La2MgPd3Al4 [P-4m2] | r2SCAN | Al 3p orbital occupancy per atom: 2.2 | Al 3p-band center vs. E_F (occupied states): -2.29 eV
tetragonal Mg4Pt3Rh [I4/mmm] | r2SCAN | average Bader charge of Mg: 1.62 e | average Bader charge of Rh: -1.31 e | average Bader charge of Pt: -1.72 e
trigonal AgCl6LiPt [P-31c] | r2SCAN | cell volume per atom: 22 A^3/atom
trigonal O6Sb2Sn [P-31m] | HSE06 | calculated E_g: 2.3 eV
monoclinic Ba2IrO12Pt3 [C2/m] | r2SCAN | Ba 5p orbital occupancy per atom: 5.9 | Ba 5p-band center vs. E_F (occupied states): -12.07 eV | Pt 5d orbital occupancy per atom: 7.4 | Pt 5d-band center vs. E_F (occupied states): -4.37 eV | Ir 5d orbital occupancy per atom: 6.2 | Ir 5d-band center vs. E_F (occupied states): -4.68 eV
AgBi2RuO8 [Cmmm] | r2SCAN | largest spin magnetic moment in an atom-centered sphere: 1.26 μB
tetragonal NdPdSb2 [P4/nmm] | r2SCAN | product of resistivity and electron mean free path along the least favourable axis: 44.1 ×10⁻¹⁶ Ω m²
tetragonal GaGe4S40V20 [I-4] | r2SCAN | E_form: -1.1 eV atom⁻¹
Ca3Mg8Zn3 [Immm] | r2SCAN | spectral width of the hyperbolic regime: 0.00 eV | average interband ε₂ between 800 and 2500 nm: 49
monoclinic NaO7RaScSi2 [P2_1/m] | r2SCAN | average Bader charge of Na: 0.90 e | average Bader charge of Ra: 1.66 e | average Bader charge of Sc: 2.18 e | average Bader charge of Si: 3.31 e | average Bader charge of O: -1.62 e
orthorhombic BF4In [Pmn2_1] | r2SCAN | cell volume per atom: 17 A^3/atom [experiment: BF4In (Pnma): volume 16.09 Å³/atom (diffraction)]
Ag2CuAuF6 [P-1] | r2SCAN | F 2p orbital occupancy per atom: 5.7 | occupied F 2p band center relative to the valence band maximum: -4.45 eV